First-principles data

[DFT (r2SCAN)] TiRu2Si2 in I4/mmm (remark: the magnetic order is undecided): largest atom-resolved magnetic moment = 0.68 Bohr magnetons, magnetisation μ0M = 0.12 T, spin polarization ratio at the Fermi energy (absolute value) = 14 %, energy gain of the FM state over the most stable alternative spin configuration = 3 meV per magnetic atom
[DFT (r2SCAN)] CaPtCd in Pnma: formation energy per atom = -0.8 eV per atom
[hybrid DFT (HSE06)] Be4GaAsTe4 in Imm2: calculated E_gap = 2.4 eV
[HSE (33% exact exchange) with charged-cell correction] GaP grown in a hydrogen ambient (10^−1 bar, 850 °C, anion share 0.3) with Zn at a doping level of 10^16.75 cm⁻³ and given a post-growth anneal at 550 °C: acceptor ionization energy = 0.0474 eV
[DFT (r2SCAN)] zircon-type YPO4: volume per atom = 12 A^3/atom [experiment: volume = 11.94 Å³/atom (diffraction)]
[VASP (PBE, half hole)] −0.5%-strained HO–Si–Si–CCH dimer configuration: shift in 2p binding energy of the Si atom on the left = 0.90 eV, 2p core-level shift (CLS) of the right-hand silicon atom = 0.58 eV
[DFT (r2SCAN)] ScF3 in Pm-3m: compression modulus = 99 GPa [experiment: bulk modulus = 60 GPa (powder, high-pressure diffraction in silicone oil)]
[Quantum ESPRESSO (PBE, charged gate)] F|Si3|CH3 at −2.2% strain with 16.5×10¹² holes per cm²: Stark shift of Eg = 18 meV
[VASP (PBEsol)] 4H-SiC sample with 10^20.4 aluminum impurity atoms per cubic centimeter, grown at an anion share of 1 and a temperature of 2200 °C: log₁₀ of the hole density in cm⁻³ = 20.40, acceptor ionization energy = 0.160 eV, decimal logarithm of the solubility in atoms per cubic centimetre = 20.70, dopant supersaturation = -0.298 eV
[r²SCAN+rVV10] SnGeS3 in P21/c: volume per atom = 25 A^3/atom [experiment: volume = 24.47 Å³/atom (diffraction)]
[DFT (PBEsol)] Al on 1-plane ZnS on Si(110): ideal work of adhesion = 1.58 J/m2
[DFT (r2SCAN)] CaMgF4 in I41/a: total magnetic moment per atom = 0.0 μB per atom
[RPBE] Cu6GaAl in Pmm2, (001) slab: hydrogen adsorption energy calculated with the RPBE functional = -0.02 eV, RPBE Ead(CH3) = 0.84 eV, RPBE-calculated ΔE_ads(H) − ΔE_ads(CH3) = -0.86 eV
[DFT (r2SCAN)] BaLa2Cu2O6 in I4/mmm: theoretical density = 6.88 g/cm3, energy above the lowest-energy combination of other phases = 22 meV/atom, E_coh per atom = 5.64 eV per atom
[r²SCAN+rVV10] Ba3PN in P21/c, (10-1) slab: specific surface energy = 0.6 J/m2
[r²SCAN+rVV10] silver subfluoride (Ag2F), (01-12) slab: specific surface energy = 0.9 J/m2